DFT results

When AlGaO3 [R3, #146] is calculated with PBEsol, the volume is 9.1 Å^3/atom.
When C2NbW [P4/mmm, #123] is calculated with PBEsol, the volume is 10.6 Å^3/atom.
When delafossite AgO2Rh is calculated with PBEsol, the volume is 12.6 Å^3/atom.
When graphite (carbon) [P6_3/mmc, #194] ((0001) in-plane biaxial strain of +1%) is calculated with r²SCAN+rVV10, the volume is 8.9 Å^3/atom. In the lab, unstrained C (P63/mmc) shows a volume of 8.82 Å³/atom (diffraction).
When Ga3Nb [I4/mmm, #139] is calculated with PBE, the volume is 16.1 Å^3/atom. As measured, Ga3Nb (I4/mmm) has a volume of 15.69 Å³/atom (diffraction).
We ran PET-OMat-S (machine-learned potential) on VPtPd2Si4 [Pm] and found that its volume is 14.8 Å^3/atom.
When Al7Zn [P4/mmm, #123] is calculated with PET-OMAD-S (machine-learned potential), the volume is 16.0 Å^3/atom.
When CaHf4O8 [R-3m] is calculated with PBEsol, the volume is 14.7 Å^3/atom.
We ran r²SCAN+D4 on S [P3121] (+2.25% biaxial strain in the (0001) plane) and found that its volume is 26.3 Å^3/atom. Measurements on unstrained S (Fddd) find a volume of 25.78 Å³/atom (diffraction).
When SSeSi [P3m1, #156] is calculated with LDA, the volume is 19.0 Å^3/atom.
When InGa2P3 [Imm2] is calculated with GFN1-xTB (tight binding), the volume is 23.4 Å^3/atom.
We ran PBE on C6Cr3Ho2 [Cmmm, #65] and found that its volume is 10.5 Å^3/atom.
We ran PBEsol on Al5CoNi4 [P4/mmm, #123] (+0.5% axial strain in the [100] direction) and found that its volume is 11.7 Å^3/atom.
When β-quartz germania is calculated with revPBE, the volume is 17.2 Å^3/atom. Experiment gives GeO2 (P42/mnm) a volume of 9.21 Å³/atom (diffraction).
When AlAs2Ga [P3m1, #156] is calculated with PBE, the volume is 23.6 Å^3/atom.
We ran PBEsol+D3(BJ) on K4S4Sn [P-43m, #215] ((001) in-plane biaxial strain of +1.5%) and found that its volume is 28.4 Å^3/atom.